r2SCAN+rVV10 predicts that TiSb2O5 (Imm2) has a volume of 13 Å³ per atom.

r2SCAN+rVV10 predicts that rhombohedral Mg3GeSe4 (R3m) has a net moment of 0.0 μB per atom.

r²SCAN gives rhombohedral RbScO2 (R-3m) an electronic permittivity of 3.75, a lowest optical vibration of 93 cm⁻¹, a highest vibration at Γ, with the longitudinal shift of 601 cm⁻¹, a largest principal refractive index of 1.98 and a largest principal Born charge of Sc of 4.22 e.

r²SCAN gives tetragonal NiCd (P4/mmm) a volume of 15 Å³ per atom. As measured, NiCd (Fd-3m) has a volume of 15.39 Å³/atom (diffraction).